Computed values

## rock-salt PbTe (space group Fm-3m)
PBE results
V/N: 35.4 Å3/atom
lab value: volume = 33.61 Å³/atom (298 K, diffraction)